Calculated properties

## PtPb [P63/mmc]
PBEsol results
lattice parameter a: 4.304 Å
unit cell dimension c: 5.470 Å
mass per unit volume: 15.22 g/cm3
average nearest-neighbor distance: 2.786 Å
expt.: a = 4.258, c = 5.467 Å (anti-NiAs type, 298 K)

## hexagonal ZnS
revPBE results
volume: 21.2 Å3/atom
expt.: volume 19.81 Å³/atom (diffraction)

## SrBrI [P3m1]
LDA results
C33: 20.70 GPa
C44: 7.44 GPa

## SnMoTe4 [P2/m]
PBE results
N(E) within ~0.2 eV of EF: 0.657 states/eV per atom

## ScInGa2O6 [R3]
r2SCAN results
lattice parameter a: 5.224 Å
unit cell dimension c: 13.81 Å
mass per unit volume: 6.032 g/cm3
average nearest-neighbor distance: 1.973 Å
minimum first-shell distance around In: 2.114 Å
longest In–X distance (X = first-shell neighbor): 2.252 Å

## In2Ga3AlN6 [P3m1], +1.6% biaxial strain in the (11-20) plane, other dimensions held
PBE results
average nearest-neighbor distance: 2.002 Å
minimum first-shell distance around N: 1.919 Å
longest N–X distance (X = first-shell neighbor): 2.232 Å

## Ta3Hf4TiSi8 [Pmm2]
PBEsol results
remark: doubtful: it includes the strain energy of another functional's geometry
E_f: -0.43 eV per atom

## Pt3Cu2Hg3 [P4mm]
PET-MAD-S 1.6 (machine-learned potential) results
remark: without LO-TO splitting
highest-frequency Γ mode without LO–TO splitting: 169 cm⁻¹

## Sc2O3 [R-3c], -2% uniaxial strain along [0001]
rigid-ion Morse (force field) results
strain energy: 3.155 meV atom⁻¹
uniaxial stress (tension positive): -4.274 GPa

## Sr2BiTaO6 [Pmm2], on the lattice of Ba2BiTaO6
PBE results
average nearest-neighbor distance: 2.109 Å
mean Sr-site bond distance (CN = 8): 2.848 Å

## AsInS2Te [Imm2]
PBE results
remark: doubtful: the gap is so narrow that the bands may be inverted
effective mass of electrons: 0.45 m0

## Ge2CO6 [C222], at 7.5 GPa
PBE results
lattice parameter a: 4.816 Å
b-axis length: 8.467 Å
unit cell dimension c: 5.549 Å
mass per unit volume: 3.718 g/cm3
average nearest-neighbor distance: 1.536 Å
minimum first-shell distance around C: 1.377 Å

## BiSbSe3, sheet
PBEsol results
valence band maximum below the vacuum level: 5.66 eV

## spinel CdCr2O4 [Fd-3m], spins alternating (001) planes
PBEsol results
mass per unit volume: 5.917 g/cm3
average nearest-neighbor distance: 2.014 Å
expt.: CdCr2O4 (cubic, Fd-3m): density 5.79 g/cm³ (290 K)

## LaB3C3 [R3m]
LDA results
volume: 9.6 Å3/atom

## YNbO4 [P2/c], started as Pc
PBEsol results
remark: doubtful: it includes the strain energy of another functional's geometry
E_f: -3.27 eV per atom

## cubic Rb2Se, +1.6% biaxial strain in the (110) plane
PBE results
lowest zone-centre optic mode frequency (negative when imaginary): 71.52 cm⁻¹
average ε∞: 3.333
orientationally averaged refractive index in the long-wavelength limit: 1.825

## Ta2Nb2VN5 [C2/m], at 3 GPa
PET-OMAD-S (machine-learned potential) results
volume: 10.0 Å3/atom

## HfMo5CN5 [P3m1]
PBEsol results
volume: 10.1 Å3/atom

## WSSe, sheet, +1% uniaxial strain in its plane, at right angles to a shortest lattice vector
PBE0@PBE results
valence band maximum below the vacuum level: 5.94 eV

## ordered PtGe0.5Si0.5 [Pmn21], -1% biaxial strain in the (010) plane
r2SCAN+SOC results
electronic density of states at the Fermi level N(EF): 0.228 states/eV per atom

## ordered TlGaSe0.5Te1.5 [Fmm2]
revPBE results
computed band-gap energy: 0.55 eV

## CuNiF4 [Cmmm], -1.5% uniaxial strain along [100]
PET-OMat-S (machine-learned potential) results
remark: doubtful: it relaxed to a cell whose proportions differ from the given one's by over 8%
strain energy: 1.230 meV atom⁻¹
uniaxial stress (tension positive): -2.273 GPa

## rock-salt LiCl
PBE results
E_f: -1.86 eV per atom
expt.: formation enthalpy -400 kJ/mol (298 K)